First-principles data

As measured, LaTaON2 (alloy, Imma) has a band gap of 2.0 eV (optical measurement). As measured, LaTaON2 (perovskite) has an optical gap of 2.0 eV (powder, 298 K, diffuse reflectance onset).
Q: What does HSE06 give for LaTaON2 (P21/c)?
A: The theoretical direct band gap is 2.52 eV, the theoretical band gap with SOC is 2.24 eV and the theoretical minimum vertical band gap in the presence of SOC is 2.47 eV.

Q: What does r²SCAN+rVV10 give for CrGeS3 (#148)?
A: The theoretical direct band gap is 1.77 eV.